Simulation summary

mBEEF gives TiMoS3Te (P3m1) a total magnetic moment per atom of 0.02 μB/atom.
SG4 gives YScInN3 (P3m1, no. 156) ((10-10) in-plane biaxial strain of -1.5%) a calculated bandgap of 1.05 eV.
mBEEF gives SrMgPdSn2 (F222, no. 22) a cell volume per atom of 24.9 Å^3/atom.
PBEsol gives zinc-blende CdS (F-43m) (+2.25% shear strain between [001] and [110]) (remark: without LO-TO splitting) a highest-frequency Γ mode without LO–TO splitting of 233 1/cm. In experiments on CdS (F-43m), the highest zone-centre phonon is 246 cm⁻¹ (film, 4.1 nm, 100 K, in situ resonant Raman).
r²SCAN gives LaCuOTe (P4/nmm, no. 129) (same cell size and shape as AcCuOTe) a lowest q = 0 optical phonon frequency ν_opt (minus sign if imaginary) of -25.76 1/cm, a ⟨ε_∞⟩ of 7.946 and a polarization-averaged long-wavelength refractive index of 2.819.
HSE06 gives ZrZn7 (Fm-3m, no. 225) a bulk modulus of 77 GPa.
r²SCAN predicts that Mn3Co4Ge (I4/mmm, no. 139) ((100) in-plane biaxial strain of +0.8%) has a total magnetic moment per atom of 1.63 μB/atom.
r²SCAN gives Ga5N3As2 (R3m, no. 160) a formation energy of -0.21 eV/atom.
PBEsol gives CdHg3SSeTe2 (Cm, no. 8) a polycrystalline shear modulus in the Voigt-Reuss-Hill approximation of 12.78 GPa, a VRH-averaged elastic modulus E of 35.16 GPa, a highest zone-center phonon frequency of the computed cell of 242.1 1/cm, an E_mix (ref. Cd4SSeTe2 and Hg4SSeTe2, both P-42m) of 2.395 meV per atom, a Poisson's ratio from the Hill-averaged bulk and shear moduli of 0.375 and a polycrystalline longitudinal sound velocity of 2.952 km/s.
BEEF-vdW gives LaNaOTe (P4/nmm, no. 129) an electron effective mass m* of 1.32 mₑ.
AM05 predicts that In2AlGaSe6 (P1, no. 1) (6 GPa) has a calculated bandgap of 1.06 eV.
rVV10 gives Ag2S (C2/m, no. 12) (remark: doubtful) a cell parameter a of 8.106 Å, a b-axis length of 4.320 Å and a length of lattice vector c of 7.009 Å.